Simulation summary

With HISS, we obtain for ZrNb2ReS8 (P3m1) (+1.6% biaxial strain in the (0001) plane) a largest spin moment on one atom of 0.688 μB.

Calculations on ordered Sc0.5Al0.5N (R3m) (-1% equibiaxial strain in (11-20)) with CHGNet 0.3.0 (machine-learned potential) yield an energy relative to the unstrained cell of 1.840 meV/atom and a mean in-plane stress, positive in tension of -2.191 GPa.

With r²SCAN, we obtain for VNi (P4/mmm) (remark: without LO-TO splitting) a highest zone-center phonon of 286 cm-1.

Calculations on TaCu2In (Fm-3m) (+3% equibiaxial strain in (110)) with r²SCAN yield a lowest optical phonon at the zone centre (negative if imaginary) of 106.8 cm⁻¹.

With r²SCAN, we obtain for orthorhombic tridymite (SiO2) (C2221) (-1% biaxial strain in the (100) plane) a volume of 14.5 Å³/atom. In the lab, unstrained SiO2 (C2221) shows a volume of 15.08 Å³/atom (diffraction).

Calculations on ordered AgHgScTe0.5S2.5 (P1) with vdW-DF-cx (remark: doubtful) yield a hole mass (harmonic mean over directions) of 0.594 m_e.

Calculations on ordered Mg0.5Cd0.25Hg0.25Te (Pm) with HSE yield a formation energy of -0.67 eV/atom.

With HSE, we obtain for ordered SrSe0.4S0.4Te0.2 (Cm) a theoretical band gap of 3.00 eV.

Calculations on Au4AgIn (C2/m) with optB86b-vdW (remark: doubtful: it includes the strain energy of another functional's geometry) yield a formation energy of -0.10 eV/atom.

Calculations on ordered Si0.5Ge0.5Se2O6 (P-1) with r²SCAN yield a static dielectric constant of 7.2.

Calculations on gadolinium(III) oxide (Gd2O3) (C2/m) (fixed In2O3 cell) with r²SCAN yield a magnetic moment of 2.80 μB/atom.

With MACE-MPA-0 (machine-learned potential), we obtain for tantalum arsenide (TaAs) (I4_1md) (remark: without LO-TO splitting) a highest zone-center phonon of 257 cm-1. As measured, it has a highest zone-centre phonon of 260.9 cm⁻¹ (non-centrosymmetric body-centred tetragonal, single crystal, 300 K, polarized Raman scattering).